GGA-PBE gives KMgSb (P4/nmm) (biaxially strained by -3% in the (001) plane) a lowest zone-center optical phonon frequency (negative if imaginary) of 74.35 cm⁻¹.

PBE+D3(BJ) predicts that Cd2Hg2STe3 (Pm) (+2.4% biaxial strain parallel to (100), zero out-of-plane strain) has an E_strained − E_unstrained of 9.445 meV/atom and a direction-averaged in-plane stress σip (positive for tension) of 1.944 GPa.

GGA-PBE predicts that CaPbAl4Te8 (P422) has a density of 5.010 g/cm^3, an average nearest-neighbor distance ⟨dNN⟩ of 2.765 angstrom, a lattice parameter along the a axis of 8.215 angstrom, a c lattice constant of 6.757 angstrom and a mean distance between the calcium site and the 8 closest atoms of 3.440 angstrom.

PET-OMAD-S (machine-learned potential) predicts that PtPdGe2 (Pmc21) has an enthalpy of formation of -0.52 eV per atom.

GGA-PBEsol gives molybdenum diarsenide (C2/m) (+3.6% [001]/[010] shear strain) a density of states within about 0.2 eV of the Fermi energy of 0.338 states/eV per atom, an E_strained − E_unstrained of 5.223 meV/atom and a σ_shear of 2.768 GPa.

GLLB-SC gives Sn2OF2 (C2/m) (-0.75% uniaxial strain parallel to [001]) (remark: doubtful: the k-points may have missed a band edge, or a crossing of bands) a theoretical energy band gap of 4.10 eV.

GGA-PBEsol predicts that a freestanding sheet of Bi2P2SeS3Te2 (remark: doubtful) has an electron affinity (EA) of 4.87 eV.

GGA-PBEsol gives a freestanding sheet of vanadium(IV) selenide a magnetic moment of 0.13 μ_B/atom.

r²SCAN predicts that AgCu2Ga (P4/mmm) (biaxially strained by +1% in the (001) plane) has a density of states within about 0.2 eV of the Fermi energy of 0.254 states/eV per atom, a Fermi velocity averaged over the Fermi surface of 11.05 10⁵ m/s and a direction-averaged in-plane stress σip (positive for tension) of 0.814 GPa.

LAK gives InGaN2 (P3m1) an average volume per atom of 13.9 Å³/atom.

GGA-PBE gives W5Mo3 (P2) (at 4 GPa) an average volume per atom of 15.8 Å³/atom.

SevenNet-l3i5 (machine-learned potential) gives AgCo2Ni (I4/mmm) a shear modulus (VRH average) of 65.18 GPa, a Young's modulus E in the Hill approximation of 174.6 GPa, a C11 of 236.2 GPa, a C12 of 179.3 GPa, a C13 of 145.0 GPa and a C33 of 227.2 GPa.

GGA-PBEsol gives B8N7P (Pm) (+1.6% uniaxial strain parallel to [010]) an average volume per atom of 6.6 Å³/atom.

PET-OMat-S+D3(BJ) (machine-learned potential) predicts that lanthanum(III) fluoride (P-3m1) (at 12 GPa) has a lowest zone-center optical phonon frequency (negative if imaginary) of 53.35 cm⁻¹.

GGA-PBE gives Sr2InSbN4 (C2/m) (+1.5% biaxial strain parallel to (001), zero out-of-plane strain) an average nearest-neighbor distance ⟨dNN⟩ of 2.353 angstrom, a smallest first-neighbour distance of indium of 2.374 angstrom and a longest In–X distance (X = first-shell neighbor) of 2.434 angstrom.

GGA-PBEsol gives MoGeSi (Cmcm) an average volume per atom of 14.1 Å³/atom.

HSE06@PBE predicts that calcium dioxide (I4/mmm) (keeping the SrO2 lattice) has a theoretical lowest direct band-gap energy E_dir of 4.938 eV.

GGA-PBEsol predicts that Sc2NBr3 (Ibam) (at 3 GPa) has a theoretical lowest direct band-gap energy E_dir of 1.723 eV.

r²SCAN gives K3AgCr2O8 (P-3m1) (remark: doubtful) an effective mass of electrons of 2.70 m₀.

MACE-MPA-0 (machine-learned potential) predicts that WCr3O8 (Cmmm) (biaxially strained by +1.6% in the (001) plane) has an E_strained − E_unstrained of 5.250 meV/atom and a direction-averaged in-plane stress σip (positive for tension) of 4.809 GPa.

PBE0@PBE gives InAlSe2 (Cm) (+1% uniaxial strain parallel to [100]) a theoretical energy band gap of 2.23 eV.

revPBE gives Cd2BiTaO6 (R-3) (-3% biaxial strain parallel to (0001), zero out-of-plane strain) a theoretical energy band gap of 2.02 eV.

GGA-PBEsol gives InCrV2O8 (C2/m) (-3% biaxial strain parallel to (001), zero out-of-plane strain) a magnetic moment of 0.25 μ_B/atom.

PET-MAD-S 1.6 (machine-learned potential) gives TiMoRu2 (P4/mmm) a C44 of 81.40 GPa, a ν_VRH of 0.334, a polycrystalline longitudinal sound velocity of 5.426 km/s, a vt (polycrystal) of 2.711 km/s and a ΘD (elastic) of 370.5 K.

In the lab, SnF2 (P212121) shows a volume of 18.11 Å³/atom (diffraction). GGA-PBE gives tin difluoride (P41212) (remark: doubtful) an average volume per atom of 20.0 Å³/atom.

PET-OMat-S (machine-learned potential) predicts that RuCo2NiSi8 (Cm) has an average volume per atom of 13.6 Å³/atom.

GGA-PBE predicts that Sc2InAlN4 (Cmmm) (+2% uniaxial strain along [100], other dimensions held) has an effective mass of electrons of 0.20 m₀.

HSE06@PBE gives Ga2AlSb3 (P3m1) a theoretical energy band gap of 0.89 eV.

PBE+D3(BJ) gives magnesium tin nitride (P-6m2) (remark: doubtful) a density of states within about 0.2 eV of the Fermi energy of 0.050 states/eV per atom.

GW (G0W0@PBE) predicts that lanthanum yttriate (P3m1) has a theoretical energy band gap of 5.68 eV.

GGA-PBE gives MnCoP (P-62m) (biaxially strained by +1.2% in the (0001) plane) a density of states within about 0.2 eV of the Fermi energy of 0.526 states/eV per atom, a spin polarization near the Fermi level of -55.93 %, a highest spin magnetic moment among all atomic sites of 2.730 μ_B, an E_strained − E_unstrained of 3.527 meV/atom and a direction-averaged in-plane stress σip (positive for tension) of 4.081 GPa.

LDA gives TaMoS3Se (P3m1) a density of states within about 0.2 eV of the Fermi energy of 0.439 states/eV per atom.